SnGeO$_2$ [P4mm] by r2SCAN+rVV10 → V/N 15.3 Å³ per atom
Fe$_2$CoPd [Pmmm] by DFT-PBEsol → V/N 12.2 Å³ per atom
PtPd5Ge2Si [Pm], -1% uniaxial strain along [100] by DFT-PBE → V/N 15.2 Å³ per atom
Fe13Co3 [P4/mmm], +3% biaxial strain in the (001) plane by EAM (force field) → V/N 11.8 Å³ per atom
Fe$_3$N$_4$ [Fd$\bar{3}$m] by DFT-PBE → V/N 9.0 Å³ per atom
TiHf2NbO8 [Pmmm] by PET-OMat-S (machine-learned potential) → V/N 12.1 Å³ per atom
La$_5$Si$_5$I$_3$ [C2/m], -1% biaxial strain parallel to (001) by PET-OMat-S (machine-learned potential) → V/N 29.1 Å³ per atom
CdZnS$_2$ [P$\bar{4}$m2], uniaxial strain ε = +1% along [110] by Stillinger-Weber (force field) → V/N 22.2 Å³ per atom
2H-SiC [P63mc], started as wurtzite by PBEsol+D3(BJ) → V/N 10.2 Å³ per atom [experiment: volume = 10.34 Å³/atom (diffraction)]
BiSb3Se6 [R3m] by PBE+D3(BJ) → V/N 26.7 Å³ per atom
AuSO$_3$ [P2$_1$/m] by PBE+D3(BJ) → V/N 14.0 Å³ per atom
Na2CO3 [C2/m], -2.4% biaxial strain in the (001) plane by DFT-PBE → V/N 11.7 Å³ per atom [experiment: unstrained Na2CO3 (C2/m): volume = 11.52 Å³/atom (diffraction)]
Cs$_2$AuMnCl$_6$ [P$\bar{3}$m1] by DFT-PBE → V/N 30.3 Å³ per atom
CsPbI3 [P4/mbm], -2% biaxial strain in the (001) plane by PET-MAD-S 1.6+D3(BJ) (machine-learned potential) → V/N 46.6 Å³ per atom [experiment: unstrained CsPbI3 (Pnma): volume = 44.39 Å³/atom (293 K, diffraction)]
VSiC$_2$ [P6$_3$mc], uniaxial strain ε = -2.25% along [1$\bar{1}$00] by MACE-MPA-0 (machine-learned potential) → V/N 11.0 Å³ per atom
Mg$_4$CdZnO$_6$ [P2/m] by PET-OMat-S (machine-learned potential) → V/N 10.4 Å³ per atom
Co (cobalt) [Fd$\bar{3}$m] by DFT-PBE → V/N 11.5 Å³ per atom [experiment: Co (Fm-3m): volume = 11.13 Å³/atom (diffraction)]
Pb2InSbO6 [P4/mmm] by DFT (LDA) → V/N 13.2 Å³ per atom
RuFeZn$_2$ [P4/mmm], under 6 GPa by DFT-PBE → V/N 12.9 Å³ per atom
CsSi (cesium monosilicide) [I4$_1$/acd], +2.25% biaxial strain parallel to (100) by MACE-MPA-0 (machine-learned potential) → V/N 40.4 Å³ per atom [experiment: unstrained CsSi (P-43n): volume = 38.53 Å³/atom (293 K, diffraction)]
Sr$_2$AlSbO$_6$ [Fm$\bar{3}$m], uniaxial strain ε = +0.75% along [110] by PBE+D4 → V/N 12.2 Å³ per atom
Fe$_6$SnAs [P$\bar{6}$m2], -3% biaxial strain parallel to (0001) by CHGNet 0.3.0 (machine-learned potential) → V/N 12.6 Å³ per atom
InGa2PAs2 [P3m1], -3.6% uniaxial strain along [1-100] by r2SCAN+D3(BJ) → V/N 23.0 Å³ per atom
rock-salt lutetium nitride, -0.8% biaxial strain parallel to (001) by DFT-PBEsol → V/N 12.8 Å³ per atom [experiment: unstrained LuN (Fm-3m): volume = 13.53 Å³/atom (diffraction)]